Calculated properties

GGA-PBE predicts that antifluorite Li2O (at 5 GPa) has a calculated band gap of 5.3 eV. When Li2O (Fm-3m) at ambient pressure is measured, the band gap is 8.0 eV.